Simulation summary

## magnesium metagermanate (P2$_{1}$/m), biaxial ε$_{∥}$ = +1.2%, (001) plane
HSE06+D3 results
theoretical minimum direct band gap: 5.270 eV
strain energy: 2.642 meV per atom
half-trace of the in-plane stress tensor (compression negative): 3.068 GPa
expt.: unstrained MgGeO3 (Pbca): optical gap = 5.68 eV (polycrystal, 295 K, diffuse reflectance)

## Hf2Ge (I4/mcm), -1% uniaxial strain along [110]
r2SCAN+SOC results
density of states within about 0.2 eV of the Fermi energy: 0.336 states/eV per atom
strain energy: 1.363 meV per atom
uniaxial stress (tension positive): -2.305 GPa

## scheelite-type barium tungstate, biaxially strained by -3% in the (001) plane, cell otherwise fixed
DSH results
theoretical minimum direct band gap: 8.133 eV

## HgSnSe2 (P4/mmm)
rVV10 results
lowest optical-branch frequency at the BZ center (negative for an imaginary mode): 22.00 cm-1

## CaMgGa$_{3}$ (I$\bar{4}$m2)
BEEF-vdW results
density of states within about 0.2 eV of the Fermi energy: 0.251 states/eV per atom

## BeCd$_{3}$S$_{4}$ (P$\bar{4}$3m)
PBEsol results
lowest optical-branch frequency at the BZ center (negative for an imaginary mode): 55.32 cm-1
mean electronic dielectric constant ε$_{∞}$: 6.141
directionally averaged long-wavelength refractive index: 2.478
refractive index difference n$_{e}$ − n$_{o}$: 0.000

## CsTlIn$_{2}$I$_{4}$ (P2/m)
SCAN0 results
theoretical minimum direct band gap: 3.577 eV

## Cu2In (Cmcm), +1.5% biaxial strain in the (001) plane
CHGNet 0.3.0 (machine-learned potential) results
remark: without LO-TO splitting
highest Γ-point phonon frequency: 207 cm-1

## ZnZr$_{3}$N$_{4}$ (I4/mmm)
MACE-MPA-0 (machine-learned potential) results
remark: without LO-TO splitting
highest Γ-point phonon frequency: 374 cm-1

## ordered AlAs$_{0.75}$Sb$_{0.25}$ (Pmm2)
GFN1-xTB (tight binding) results
lowest optical-branch frequency at the BZ center (negative for an imaginary mode): -29.06 cm-1

## Ag$_{3}$In$_{2}$GaTe$_{6}$ (C2)
HSE06 results
theoretical minimum direct band gap: 0.644 eV

## ordered Mg$_{0.5}$Zn$_{0.5}$O (P4/nmm), biaxial ε$_{∥}$ = -2%, (001) plane
HSE06 results
theoretical electronic band gap: 3.8 eV
expt.: Mg0.5Zn0.5O (alloy): band gap = 4.5 eV (film, metastable solid solution)

## CaAgCu$_{4}$ (F$\bar{4}$3m)
WC results
density of states within about 0.2 eV of the Fermi energy: 0.483 states/eV per atom

## ordered Nb$_{0.5}$Ta$_{0.5}$WSi (Fmm2)
PBEsol results
bulk modulus B: 252 GPa

## cinnabar-type cadmium telluride, biaxial ε$_{∥}$ = +1.2%, (10$\bar{1}$0) plane
r2SCAN results
lowest optical-branch frequency at the BZ center (negative for an imaginary mode): 19.87 cm-1

## Mo$_{3}$RuCN$_{3}$ (Pm)
HSE06 results
density of states within about 0.2 eV of the Fermi energy: 0.195 states/eV per atom